Calculated properties

Q: What does HSE06+D3(BJ) give for KSnFI2 (space group #11) (remark: doubtful)?
A: The average electron effective mass is 0.60 m_0.

Q: What does PBEsol give for ZrHf2O6 (space group #8)?
A: The computed bandgap energy is 4.0 eV.

Task: estimate the r2SCAN result for Ga2Te5 (space group I4/m) (+1.2% biaxial strain in the (001) plane).
Answer: mean atomic volume 33 A^3/atom

Q: What does TPSS give for GaBr2I (space group P63/mmc)?
A: The computed bandgap energy is 1.1 eV.

Q: What does PBEsol+U give for strontium metaphosphate (space group #12)?
A: The computed bandgap energy is 4.2 eV.
Experiment gives SrP2O6 (amorphous) an optical gap of 6.8 eV (metaphosphate glass, thin sample, edge at 180 nm, VUV transmission edge).

Task: estimate the optPBE-vdW result for K2ScBO4 (space group #82).
Answer: formation energy from the elements -2.6 eV/atom

Q: What does HSE06+BSE give for CsRbLa2O4 (space group #187)?
A: The n at 589 nm including e–h interaction is 2.055.

Task: estimate the PBEsol result for ZrIr2Ga (space group #139) (remark: without LO-TO splitting).
Answer: highest Γ-point phonon frequency 236 cm⁻¹

Q: What does PBEsol give for RbAgH3 (space group I4/mmm)?
A: The lowest zone-centre optic mode frequency (negative when imaginary) is 58.81 cm⁻¹.

Task: estimate the PBEsol result for Al3GaO4 (space group P1) (+2.4% uniaxial strain along [001], other dimensions held).
Answer: lowest zone-centre optic mode frequency (negative when imaginary) 147.0 cm⁻¹, mean high-frequency relative permittivity 4.303 and n_avg (long-wavelength limit, mean over directions) 2.074

Task: estimate the r2SCAN result for YAlN2 (space group P3m1) (+3% uniaxial strain along [1-100]).
Answer: mean transverse normal strain -0.936 %

Q: What does r2SCAN give for Cs2SrCaAs2 (space group #115)?
A: The cell length a is 5.333 Å, the unit-cell parameter c is 8.300 Å, the mass density is 3.822 g/cm^3, the average distance from each atom to its closest neighbor is 3.266 Å and the mean nearest-neighbour distance of Cs is 3.681 Å.

Task: estimate the PBEsol result for BiSb3Si2O10 (space group P1).
Answer: mass density 6.040 g/cm^3, average distance from each atom to its closest neighbor 1.846 Å, cell length a 5.336 Å, unit-cell parameter b 5.343 Å, unit-cell parameter c 8.070 Å and average bond length from Bi to its 6 closest atoms 2.366 Å

Q: What does PBEsol give for MnCo5Ni2 (space group #139)?
A: The incompressibility is 213 GPa.

Q: What does GFN1-xTB (tight binding) give for GaAl4BAs6 (space group Cm)?
A: The Voigt–Reuss–Hill shear modulus is 31.27 GPa, the Hill-averaged Young's modulus is 82.09 GPa, the ν_H is 0.313, the empirical Vickers hardness estimate is 4.721 GPa, the polycrystalline longitudinal sound velocity is 5.153 km s⁻¹ and the polycrystalline transverse sound velocity is 2.690 km s⁻¹.

Q: What does PBEsol give for Ag5Sn (space group #155)?
A: The mean atomic volume is 18 A^3/atom.

Q: What does r2SCAN give for BaSrAl2Ga2O8 (space group P-3)?
A: The computed bandgap energy is 4.3 eV.

Q: What does CHGNet 0.3.0 (machine-learned potential) give for Pt3Au (space group #65)?
A: The mean atomic volume is 16 A^3/atom.

Q: What does r2SCAN give for LiGaSeS (space group I212121) (+1.5% biaxial strain in the (001) plane, other dimensions held)?
A: The lowest zone-centre optic mode frequency (negative when imaginary) is 91.37 cm⁻¹, the mean high-frequency relative permittivity is 4.923 and the n_avg (long-wavelength limit, mean over directions) is 2.219.

Q: What does PBEsol give for YAgIn5 (space group #123) (remark: without LO-TO splitting)?
A: The highest Γ-point phonon frequency is 166 cm⁻¹.

Task: estimate the GFN1-xTB (tight binding) result for CuPt-ordered InAlP2 (+2% strain applied along the [0001] axis).
Answer: mean atomic volume 24 A^3/atom

Task: estimate the PBEsol result for In2GaTe2Se (space group #164) (remark: without LO-TO splitting).
Answer: highest Γ-point phonon frequency 131 cm⁻¹

Q: What does LDA give for zinc tin trioxide (space group #38)?
A: The lowest zone-centre optic mode frequency (negative when imaginary) is -27.98 cm⁻¹.

Q: What does RS-DDH give for β-cuprous mercuric iodide (space group #121) (+3% strain applied along the [001] axis)?
A: The computed bandgap energy is 2.0 eV.
When Cu2HgI4 (I-42m) is measured, the band gap is 1.96 eV (film, optical measurement).